DFT results

Formula, Space group, Case, Functional, Remark, Result, observed
Al5ScN6, Cm, -, HSE06, -, calculated largest eigenvalue gap in the neighborhood of the Fermi level 5.186 eV; calculated HOMO-LUMO energy gap ΔE_HL 5.186 eV, -
hcp Cd, P63/mmc, "Ag substitutional, 6.25% Ag doping, +2% biaxial strain in the (0001) plane", PBE, -, lattice parameter a 3.096 Å; average distance from the impurity site to the 12 nearest atoms 3.133 Å, -
Al7P3As4, C2, "Al-site Ge (site 2 of 4), site fraction 1/14", LDA, doubtful: it includes the strain energy of another functional's geometry, energy of substitution 1.94 eV, -
SnSi5 (11-20) surface, P3m1, H-terminated 6.0 Å slab, revPBE, doubtful: it includes the strain energy of another functional's geometry, excess energy per unit surface area vs. the bulk and free H2 molecules -0.006 J/m2, -
10H-PbI2, P3m1, "sheet, 1 layer", rev-vdW-DF2, -, formation enthalpy -0.87 eV/atom, -
In6P5As, C222, -, r2SCAN, -, lattice parameter a 5.939 Å; unit-cell parameter b 17.82 Å; c 5.939 Å, -
TiBaO3, Pm, "neutral Ti-site vacancy, 30-atom cell, chemical potentials of the pure elements", PBEsol, -, energy of formation 14.70 eV, -
Al8C3Si3, P-1, "neutral Si-site vacancy (7-fold site), 28-atom cell, chemical potentials of the pure elements", PBEsol+D3, doubtful: it includes the strain energy of another functional's geometry, energy of formation 0.37 eV, -
AlRu2Ti, P4/mmm, -, PBE, -, mean density of states in a window of roughly ±0.2 eV centred on E_F 0.625 states/eV per atom; ⟨v_F⟩ 3.863 10⁵ m/s, -
B4N2PAs, P3m1, "(11-20) surface, 7.4 Å film", LDA, "doubtful: the cells may differ in a second way, such as a distortion that only some of them made, so their differences needn't come from the stated change", calculated minimum direct band gap 0.818 eV, -
Cr2CdSe4, I41/amd, "Cd-site Fe, site fraction 1/4", PBEsol, doubtful, calculated HOMO-LUMO energy gap ΔE_HL 0.000 eV, -
GaInS3 (11-20) surface, R3c, 9.5 Å thin film, PBEsol+D3(BJ), -, VBM depth below vacuum 6.26 eV, -
TiZr2N3, Immm, "N-site O (site 1 of 2), 6.67% O substitution", PBEsol, -, lattice parameter a 3.150 Å; unit-cell parameter b 4.457 Å; c 9.445 Å; average distance from the impurity site to the 6 nearest atoms 2.311 Å; relative change in volume per atom 0.201 %, -
MoHfN2 (11-20) surface, P-6m2, 7.3 Å thin film, PET-OMAD-S (machine-learned potential), -, surface energy σ 1.31 J/m2, -
MnCoPdNi, Pmm2, -, PBEsol, -, lattice parameter a 2.635 Å; unit-cell parameter b 3.560 Å; c 5.203 Å; calculated density 9.491 g cm⁻³; average nearest-neighbor distance 2.461 Å; min. internuclear distance 2.412 Å, -
ordered Ga0.25Al0.75N, P3m1, -, PBE+D4, doubtful: it includes the strain energy of another functional's geometry, formation enthalpy -1.34 eV/atom, -
Ga5InAs5Sb, P3m1, "neutral antisite As on the Ga sublattice (site 5 of 5), 36-atom cell, chemical potentials of the pure elements", LDA, -, energy of formation 1.81 eV, -
In2ScYN4 (0 1 0) surface, C2/m, 5.0 Å thin film, PET-OMAD-S (machine-learned potential), -, surface energy σ 2.15 J/m2, -
TiZrBa2O6, Fm-3m, "Ba-site La, site fraction 1/8", PBEsol, doubtful, net magnetic moment of the simulation cell (spin only) 0.100 μB; maximum local spin moment 0.017 μB, -
spinel Si3N4, -, -, HSE06@PBE, -, calculated VBM–CBM gap 4.67 eV, band gap = 5.05 eV
ordered W0.5Mo0.5Si2 (1 0 0) surface, C2/m, 3.9 Å thin film, PBEsol, -, work function 4.51 eV, -
antifluorite Ir2P (1 1 1) surface, -, 9.7 Å thin film, PBE, -, work function 4.96 eV, -
HfSSe, P3m1, -, PBE+D3(BJ), -, lattice parameter a 3.668 Å; c 17.73 Å, -
zinc-blende AlP, F-43m, "(110) surface, 5.8 Å film", MACE-MPA-0+D3(BJ) (machine-learned potential), -, surface energy σ 1.10 J/m2, -
Ta2O5, Pmmn, -, PBEsol, -, calculated VBM–CBM gap 2.18 eV, Ta2O5 (phase not stated): band gap = 4.2 eV (300 K)
trigonal Te, -, "As substitutional, site fraction 1/27", PET-MAD-S 1.6 (machine-learned potential), doubtful: it includes the strain energy of another functional's geometry, energy of substitution 0.51 eV, -
BPC2, -, "film with its surfaces parallel to the (110) planes, ~11 Å thick ({112} of the parent tetragonal lattice), outermost B replaced by Ga", LDA, -, EA 4.82 eV, -
PtTe, R-3m, -, PBE, -, mean density of states in a window of roughly ±0.2 eV centred on E_F 0.474 states/eV per atom; ⟨v_F⟩ 7.662 10⁵ m/s, -
zinc-blende GaSb, F-43m, "(110) surface, 4.3 Å film", PBEsol, -, surface energy σ 0.47 J/m2, -
CoNiB2, Amm2, "(010) surface, 5.8 Å film", PET-OMat-S (machine-learned potential), -, surface energy σ 2.73 J/m2, -
TbN (0 0 1) surface, Fm-3m, 4.9 Å thin film, PET-OMat-S (machine-learned potential), -, surface energy σ 0.89 J/m2, -
D022 NbAl3, I4/mmm, "(100) surface, 3.8 Å film", optB88-vdW, -, work function 4.32 eV, -